DFT results

Within GFN1-xTB (tight binding), Ge5Si (I-4m2, tetragonal) ((001) in-plane biaxial strain of +0.8%) is found to have an atomic volume of 24.1 A^3/atom. BaZnAgSnGe (Imm2) was studied in hybrid DFT (HSE06), where its atomic volume equals 24.6 A^3/atom. Within hybrid DFT (HSE06), C6K2N6OsZn (Fm-3m, cubic) is found to have an atomic volume of 18.8 A^3/atom. In2NV6 (Fm-3m, cubic) was studied in r²SCAN-L, where its atomic volume equals 13.9 A^3/atom. Within vdW-DF-cx, NbPbRh (F-43m, cubic) is found to have an atomic volume of 20.3 A^3/atom. BaCoP2Pt (I-4m2, tetragonal) was studied in hybrid DFT (HSE06), where its atomic volume equals 20.0 A^3/atom. Within optB88-vdW, LaSi2SrZn2 (P-3m1, trigonal) is found to have an atomic volume of 23.4 A^3/atom. Within hybrid DFT (HSE06), B19 MoIr (Pmma) (+1% biaxial strain in the (001) plane) is found to have an atomic volume of 14.7 A^3/atom. When unstrained MoIr (Pmma) is measured, the volume is 14.64 Å³/atom (diffraction).